Computed values

Within HSE06, trigonal cadmium mercury selenide (CdHg2Se3) (P3m1) is found to have a calculated electronic band gap of 0.32 eV. Within AM05, tetragonal LaSnPb2 intermetallic (P4/mmm) is found to have a calculated electronic band gap of 0.00 eV. MoReS4 (Pmmn) was studied in PBEsol, where its calculated electronic band gap equals 0.00 eV. Within HSE06@PBE, orthorhombic Al3P2As (Imm2) is found to have a calculated electronic band gap of 2.13 eV. Within HSE06, tetragonal aluminum gallium nitride (AlGaN2) (P4/mmm) is found to have a calculated electronic band gap of 2.52 eV. Within HSE06@PBE, the (001) theta-Al2O3 surface (22.0 Å thick) is found to have a calculated electronic band gap of 4.62 eV. As measured, bulk Al2O3 (θ, C2/m) has a band gap of 7.4 eV. Within HSE06@PBE, the (110) surface of zinc-blende GaP (F-43m) (17.5 Å film) is found to have a calculated electronic band gap of 1.75 eV. Experiment gives bulk GaP (cubic, F-43m) a band gap of 2.26 eV (300 K). Within PBEsol, a slab cut parallel to the (001) plane of yttrium arsenide (YAs) (t ≈ 12 Å, outermost Y atoms replaced with La) is found to have a calculated electronic band gap of 0.00 eV. Within PBEsol, the (11-20) trigonal In2PSb surface (P3m1) (8.7 Å thick) is found to have a calculated electronic band gap of 1.08 eV. Within PBE, monoclinic HfZrTiNi3Sn3 (Cm) is found to have a calculated electronic band gap of 0.42 eV. graphite (C) (P6_3/mmc) was studied in HSE06, where its calculated electronic band gap equals 0.00 eV. Experimentally, it has a band gap of 0.0 eV (graphite, 0 K). The (11-20) surface plane of trigonal gallium aluminum phosphide (GaAl2P3) (P3m1) (3.9 Å thick) was studied in revPBE, where its calculated electronic band gap equals 2.19 eV. monoclinic hafnium tantalum molybdenum carbide (HfTa2Mo3C6) (Pm) was studied in PBEsol, where its calculated electronic band gap equals 0.00 eV. A sheet of HfSSe (P3m1) (1 layer) was studied in rVV10, where its calculated electronic band gap equals 0.78 eV. zinc-blende BeTe was studied in revPBE, where its calculated electronic band gap equals 2.48 eV. Experiment gives BeTe (F-43m) a band gap of 2.8 eV (zinc blende, 300 K, indirect, optical reflection). rhombohedral AlIr intermetallic (R-3m) was studied in PBE+SOC, where its calculated electronic band gap equals 0.00 eV. Within HSE06@PBE, ilmenite ZnSnO3 is found to have a calculated electronic band gap of 3.24 eV. In the lab, it shows a band gap of 3.7 eV (powder, optical absorption). Within LDA, tetragonal In4GaAs2Bi3 (I-4m2) is found to have a calculated electronic band gap of 0.00 eV. Within HSE06, trigonal Ge3Sn (P-3m1) (remark: doubtful: the step to a band edge, which was taken from another method's bands, may not hold here) is found to have a calculated electronic band gap of 0.00 eV. The (001) surface of rock-salt NbC (Fm-3m) (13.3 Å film) was studied in PBE, where its calculated electronic band gap equals 0.00 eV. When bulk NbC (NaCl type, Fm-3m) is measured, the band gap is 0 eV (a metal, no gap). Within HSE06@PBE, the (110) surface of Cs2SnBr2I4 (Imm2) (20.6 Å film) is found to have a calculated electronic band gap of 1.40 eV. In experiments on Cs2SnBr2I4 (alloy, Fm-3m), the band gap is 1.4 eV (film, from diffuse reflectance spectra). An ultrathin sheet of W2MoS4Se2 was studied in revTPSS, where its calculated electronic band gap equals 1.78 eV. Within PBE0@PBE, monoclinic Bi2SeS2 (Pm) is found to have a calculated electronic band gap of 1.52 eV. the (11-20) trigonal CdZn2S2Se surface (P3m1) (3.9 Å thick) was studied in PBE+D3(BJ), where its calculated electronic band gap equals 2.43 eV. The (11-20) surface of hexagonal La2O3 (P-3m1) (9.8 Å film) was studied in r²SCAN, where its calculated electronic band gap equals 3.12 eV. As measured, bulk La2O3 (P-3m1) has a band gap of 5.5 eV (optical edge). An ultrathin sheet of orthorhombic tungsten molybdenum selenide (WMoSe4) (Pmmn) (thickness 1 layer) was studied in HSE06@PBE, where its calculated electronic band gap equals 2.05 eV. Measurements on Mo0.5W0.5Se2 (monolayer, P63/mmc) find an optical gap of 1.65 eV (monolayer, 12 K, photoluminescence). monoclinic In4N3Br3 (Cm) was studied in SCAN, where its calculated electronic band gap equals 0.20 eV. hexagonal Mg3Cd intermetallic (P6_3/mmc) was studied in LDA (VWN), where its calculated electronic band gap equals 0.00 eV. The (11-20) surface of GaAl3N4 (P3m1) (4.7 Å film) was studied in HSE06@PBE, where its calculated electronic band gap equals 2.95 eV. As measured, GaAl3N4 (alloy, P63mc) has a band gap of 5.2 eV (film, doped, 295 K, photoluminescence). Within HSE06@PBE, GeSi2O6 (C222) is found to have a calculated electronic band gap of 6.39 eV. Within PBE+D3(BJ), an ultrathin sheet of Td-TaIrTe4 (thickness 1 layer) is found to have a calculated electronic band gap of 0.00 eV. An ultrathin sheet of trigonal WSSe (P-3m1) (3-layer-thick film) was studied in HSE06@PBE, where its calculated electronic band gap equals 1.24 eV. Experiment gives WSSe (P3m1) an optical gap of 1.89 eV (film, 1 layer, 4 K, reflectance contrast and photoluminescence).